Computed values

Task: estimate the DFT (PBEsol) result for CoIr2Ge4 (C2/m).
Answer: net magnetic moment 0.1 μB per atom

Q: What does HSEsol give for HfZr2TiN2 (Pm)?
A: The calculated band gap is 0.0 eV.

Task: estimate the N12 result for tetragonal MnIr3Al2 (P4/mmm) (remark: not the ground state).
Answer: net magnetic moment 0.7 μB per atom

Task: estimate the HSE06 hybrid DFT result for RuIr7 (Fm-3m).
Answer: density of states within about 0.2 eV of the Fermi level 0.677 states/eV per atom

Task: estimate the DFT (PBEsol) result for monoclinic ordered AgGaS0.5Te1.5 (Pm) (50% unlike-species pairs, P1 ordering).
Answer: density of states within about 0.4 eV of the Fermi level 0.260 states/eV per atom and energy relative to the C2 order 95.09 meV/atom

Task: estimate the WC result for tetragonal Ta5Mn4Co (P4/mmm).
Answer: calculated band gap 0.0 eV

Q: What does MACE-MPA-0 (machine-learned potential) give for rhombohedral ordered Sb1.5P3As0.5Ga2 (R3m) (remark: without LO-TO splitting)?
A: The highest zone-center phonon frequency is 347 cm⁻¹.

Q: What does SOGGA give for rhombohedral In2Ga3NSb4 (R3m)?
A: The calculated band gap is 0.0 eV.

Task: estimate the HSEsol result for orthorhombic Co5Ni (Cmmm) (+1.6% [100] uniaxial strain).
Answer: calculated band gap 0.0 eV

Task: estimate the TASK result for tetragonal ordered Cs0.25K0.25Na0.5MgAs (I4mm).
Answer: mean electron effective mass 0.32 electron masses

Q: What does r2SCANh give for orthorhombic Y2MoO6 (Aea2) (fixed Bi2MoO6 cell)?
A: The calculated smallest direct gap is 3.933 eV.

Q: What does HSE06 hybrid DFT give for rhombohedral Co2RhAl4 (R-3m)?
A: The formation energy is -0.5 eV per atom.

As measured, unstrained FeCo2Si (L2_1 full Heusler, Fm-3m) has an ordered moment of 2.6 μB (for Fe, 300 K, XMCD at L2).
Q: What does r2SCAN meta-GGA give for FeCo2Si (P4/mmm) (on the lattice of FeCo2Ga)?
A: The density of states within about 0.2 eV of the Fermi level is 0.247 states/eV per atom, the mean Fermi velocity is 5.863 10⁵ m/s, the spin polarisation near the Fermi level is 28.65 % and the largest spin moment on one atom is 3.101 μB.

Q: What does HSE06 hybrid DFT give for rhombohedral C4Si (R3m) (-2.4% [0001] uniaxial strain)?
A: The calculated band gap is 2.7 eV.

Q: What does r2SCAN+rVV10 give for tetragonal HfCoGa5 (P4/mmm)?
A: The volume is 16 Å³ per atom.

Task: estimate the HSE06 hybrid DFT result for orthorhombic In2Al2NAs3 (Cmmm) (remark: doubtful: it includes the strain energy of another functional's geometry).
Answer: formation energy 0.1 eV per atom